Simulation summary

At the r²SCAN level, AlCTi₂ MAX phase shows a modulus of rigidity (G) of 124 GPa and a modulus of elasticity of 290 GPa. When it is measured, the shear modulus is 118.8 GPa (300 K, resonant ultrasound spectroscopy) and the Young's modulus is 277 GPa (MAX phase).

According to GGA-PBEsol, Ti4As3 (I-43d) has a modulus of rigidity (G) of 82 GPa and a modulus of elasticity of 207 GPa.

At the r²SCAN+rVV10 level, CdInSbTe (No. 25) shows a modulus of rigidity (G) of 17 GPa and a modulus of elasticity of 45 GPa.

According to r²SCAN, Li2FePd3 (P4/mmm) has a modulus of rigidity (G) of 40 GPa and a modulus of elasticity of 107 GPa.

At the r²SCAN+U level, alpha-molybdenum trioxide shows a modulus of rigidity (G) of 39 GPa and a modulus of elasticity of 90 GPa.

According to r²SCAN, Pt₅SiTl (No. 123) has a modulus of rigidity (G) of 60 GPa and a modulus of elasticity of 165 GPa.

According to r²SCAN, C₄SiV₆ (No. 63) has a modulus of rigidity (G) of 153 GPa and a modulus of elasticity of 382 GPa.

According to r²SCAN+rVV10, Cu₂PSe₃ (No. 14) has a modulus of rigidity (G) of 15 GPa and a modulus of elasticity of 40 GPa.